Computed values

With r2SCAN meta-GGA, we obtain for a tellurium-for-phosphorus substitution (site 3 of 7) in AlGa<sub>6</sub>P<sub>7</sub> (space group R3m) (1 in 21) an a-axis lattice constant of 3.884 Å, a length of lattice vector c of 66.43 Å, an average distance from the dopant site to its 4 nearest neighbors of 2.662 Å and a relative change in volume per atom of 1.957 %.
With r2SCAN meta-GGA, we obtain for a mercury-for-zinc substitution (site 2 of 7) in MgS<sub>4</sub>Se<sub>4</sub>Zn<sub>7</sub> (space group P1) (1 in 14) an a-axis lattice constant of 3.956 Å, a unit-cell parameter b of 7.580 Å, a length of lattice vector c of 12.30 Å, an average distance from the dopant site to its 4 nearest neighbors of 2.586 Å and a relative change in volume per atom of 1.722 %.
With GGA-PBEsol, we obtain for Al substituting for Ga in PtNi5Ga2 (space group I4/mmm) (1 in 8) an a-axis lattice constant of 5.095 Å, a length of lattice vector c of 7.226 Å, an average distance from the dopant site to its 12 nearest neighbors of 2.546 Å and a relative change in volume per atom of -0.113 %.
With r2SCAN meta-GGA, we obtain for In<sub>3</sub>La<sub>3</sub>NiPt<sub>2</sub> (space group P-62m) an a-axis lattice constant of 7.687 Å, a length of lattice vector c of 4.124 Å, a volumetric mass density of 9.520 g/cm³, an average nearest-neighbor distance of 2.920 Å and a shortest nearest-neighbor distance of 2.738 Å.
With r2SCAN meta-GGA, we obtain for Ge substituting for Ga (site 1 of 2) in Fe2GaAl (space group Pm-3m) (1 in 8) an a-axis lattice constant of 5.866 Å and a relative change in volume per atom of -0.224 %.
With r2SCAN meta-GGA, we obtain for CPSc<sub>3</sub> (space group Cmcm) an a-axis lattice constant of 3.522 Å, a unit-cell parameter b of 11.07 Å, a length of lattice vector c of 8.531 Å, a volumetric mass density of 3.551 g/cm³, an average nearest-neighbor distance of 2.363 Å and a shortest nearest-neighbor distance of 2.258 Å.
With rev-vdW-DF2, we obtain for Cl<sub>4</sub>NaOOs (space group C2/m) an a-axis lattice constant of 12.09 Å, a unit-cell parameter b of 3.697 Å, a length of lattice vector c of 6.814 Å, a volumetric mass density of 4.229 g/cm³, an average nearest-neighbor distance of 2.301 Å and an angle between the a and c axes of the conventional cell of 106.9 degrees.
With r2SCAN meta-GGA, we obtain for Bi substituting for Ti in Ti2GeN (space group P63/mmc) (6.25% Bi) an a-axis lattice constant of 3.079 Å, a length of lattice vector c of 13.03 Å, an average distance from the dopant site to its 3 nearest neighbors of 2.677 Å and a relative change in volume per atom of 4.839 %.
With r2SCAN meta-GGA, we obtain for a rhenium-for-silicon substitution (site 4 of 5) in 15R-silicon carbide (space group R3m) (1 in 35) an a-axis lattice constant of 3.088 Å, a length of lattice vector c of 37.89 Å, an average distance from the dopant site to its 4 nearest neighbors of 2.003 Å and a relative change in volume per atom of 0.930 %.
With r2SCAN meta-GGA, we obtain for Sr5Ca (space group Pmmn) an a-axis lattice constant of 6.216 Å, a unit-cell parameter b of 12.57 Å, a length of lattice vector c of 8.333 Å, a volumetric mass density of 2.439 g/cm³, an average nearest-neighbor distance of 4.121 Å and a shortest nearest-neighbor distance of 4.114 Å.
With r2SCAN meta-GGA, we obtain for an iron-for-iridium substitution in IrLiO<sub>6</sub>Sr<sub>3</sub> (space group R-3c) (1 in 4) an a-axis lattice constant of 9.595 Å, a length of lattice vector c of 11.07 Å, an average distance from the dopant site to its 6 nearest neighbors of 1.883 Å and a relative change in volume per atom of -1.176 %.
With r2SCAN meta-GGA, we obtain for InPdZr<sub>6</sub> (space group I4/mmm) an a-axis lattice constant of 4.479 Å, a length of lattice vector c of 17.40 Å, a volumetric mass density of 7.314 g/cm³, an average nearest-neighbor distance of 3.083 Å and a shortest nearest-neighbor distance of 3.055 Å.
With r2SCAN meta-GGA, we obtain for Pt<sub>7</sub>Ru<sub>5</sub> (space group Cm) an a-axis lattice constant of 11.67 Å, a unit-cell parameter b of 3.846 Å and a length of lattice vector c of 8.687 Å.
With r2SCAN meta-GGA, we obtain for a gallium-for-germanium substitution in calcium orthogermanate (space group Fddd) (1 in 6) an a-axis lattice constant of 6.304 Å, a unit-cell parameter b of 10.18 Å, a length of lattice vector c of 12.21 Å, an average distance from the dopant site to its 4 nearest neighbors of 1.837 Å and a relative change in volume per atom of 0.391 %.
With r2SCAN+D3(BJ), we obtain for a vanadium-for-silicon substitution in orthorhombic silicon disulfide (1 in 12) an a-axis lattice constant of 5.436 Å, a unit-cell parameter b of 9.708 Å, a length of lattice vector c of 5.523 Å, an average distance from the dopant site to its 4 nearest neighbors of 2.209 Å and a relative change in volume per atom of 0.082 %.
With r2SCAN meta-GGA, we obtain for a silicon-for-phosphorus substitution (site 1 of 3) in As<sub>2</sub>In<sub>7</sub>N<sub>2</sub>P<sub>3</sub> (space group P1) (1 in 6) an a-axis lattice constant of 4.007 Å, a unit-cell parameter b of 6.974 Å, a length of lattice vector c of 12.12 Å, an average distance from the dopant site to its 4 nearest neighbors of 2.536 Å and a relative change in volume per atom of 0.311 %.
With r2SCAN meta-GGA, we obtain for tantalum pentoxide (space group Cmmm) an a-axis lattice constant of 3.845 Å, a unit-cell parameter b of 13.06 Å and a length of lattice vector c of 3.865 Å.
With r2SCAN meta-GGA, we obtain for La substituting for Y in Y2HfN3 (space group I4/mmm) (1 in 10) an a-axis lattice constant of 3.391 Å, a length of lattice vector c of 14.34 Å, an average distance from the dopant site to its 6 nearest neighbors of 2.499 Å and a relative change in volume per atom of 1.945 %.
With HSE06 hybrid DFT, we obtain for a chlorine-for-iodine substitution in a sheet of I<sub>2</sub>S<sub>2</sub>Zr (1 in 12) an a-axis lattice constant of 7.289 Å, a unit-cell parameter b of 12.36 Å, a thickness t measured between outermost atomic centres of 3.991 Å, an average distance from the dopant site to its 2 nearest neighbors of 2.626 Å and a change in the in-plane area per atom of -1.451 %.
With r2SCAN meta-GGA, we obtain for GePd<sub>7</sub> (space group Fm-3m) an a-axis lattice constant of 7.809 Å.
With r2SCAN meta-GGA, we obtain for a copper-for-iron substitution (site 2 of 2) in Fe<sub>4</sub>MnNi<sub>15</sub> (space group P4/mmm) (25% Cu) an a-axis lattice constant of 3.523 Å, a length of lattice vector c of 17.52 Å, an average distance from the dopant site to its 12 nearest neighbors of 2.487 Å and a relative change in volume per atom of -0.353 %.
With r2SCAN meta-GGA, we obtain for a platinum-for-copper substitution in CuIn<sub>2</sub>Pd<sub>5</sub> (space group Pbam) (1 in 4) an a-axis lattice constant of 5.579 Å, a unit-cell parameter b of 11.11 Å, a length of lattice vector c of 4.066 Å, an average distance from the dopant site to its 12 nearest neighbors of 2.827 Å and a relative change in volume per atom of 0.690 %.
With r2SCAN meta-GGA, we obtain for Be2Zr (space group P6/mmm) an a-axis lattice constant of 3.813 Å, a length of lattice vector c of 3.252 Å, a volumetric mass density of 4.430 g/cm³, an average nearest-neighbor distance of 2.380 Å and a shortest nearest-neighbor distance of 2.201 Å. As measured, it has a = 3.82, c = 3.25 Å (AlB2 type) and a density of 4.429 g/cm³ (X-ray density).
With r2SCAN meta-GGA, we obtain for a tin-for-antimony substitution in HfNb<sub>2</sub>Sb (space group Cmcm) (25% Sn) an a-axis lattice constant of 4.350 Å, a unit-cell parameter b of 20.34 Å, a length of lattice vector c of 3.631 Å, an average distance from the dopant site to its 9 nearest neighbors of 2.917 Å and a relative change in volume per atom of 0.118 %.
With GGA-PBEsol, we obtain for a scandium-for-niobium substitution in Co<sub>2</sub>Nb (space group Fd-3m) (1 in 8) an a-axis lattice constant of 6.659 Å, an average distance from the dopant site to its 16 nearest neighbors of 2.816 Å and a relative change in volume per atom of 0.587 %.
Calculations on a titanium-for-scandium substitution (next to 4 Ag and 6 Ga) in AgGa<sub>2</sub>Sc<sub>2</sub> (space group C2/m) (1 in 12) with r2SCAN meta-GGA yield an a-axis lattice constant of 10.36 Å, a unit-cell parameter b of 4.220 Å, a length of lattice vector c of 9.686 Å, an average distance from the dopant site to its 10 nearest neighbors of 2.938 Å and a relative change in volume per atom of -1.180 %.
Calculations on Ca2Ir4ZnP3 (space group P-4m2) with r2SCAN meta-GGA yield an a-axis lattice constant of 4.069 Å and a length of lattice vector c of 9.819 Å.
With r2SCAN meta-GGA, we obtain for Cu substituting for Ru in B2 TiRu (space group Pm-3m) (1 in 16) an a-axis lattice constant of 3.066 Å, an average distance from the dopant site to its 8 nearest neighbors of 2.655 Å and a relative change in volume per atom of -0.079 %.
Calculations on Hf5TiC3N3 (space group P3m1) with r2SCAN meta-GGA yield an a-axis lattice constant of 3.215 Å and a length of lattice vector c of 15.70 Å.
With r2SCAN meta-GGA, we obtain for As<sub>2</sub>GaIn (space group I-42m) an a-axis lattice constant of 5.891 Å and a length of lattice vector c of 23.52 Å.
Calculations on FeLiO<sub>8</sub>W<sub>2</sub> (space group C2/c) with r2SCAN meta-GGA (remark: not the ground state) yield an a-axis lattice constant of 9.284 Å, a unit-cell parameter b of 11.46 Å and a length of lattice vector c of 4.892 Å. Experiment gives FeLiO8W2 (C2/c) a = 9.269, b = 11.396, c = 4.894 Å (monoclinic wolframite-type double tungstate, 30 K, neutron powder diffraction, on the paper's own axes).
With GGA-PBEsol, we obtain for Y substituting for Pu in PuIr2 (space group Fd-3m) (1 in 8) an a-axis lattice constant of 7.481 Å, an average distance from the dopant site to its 16 nearest neighbors of 3.153 Å and a relative change in volume per atom of 0.107 %.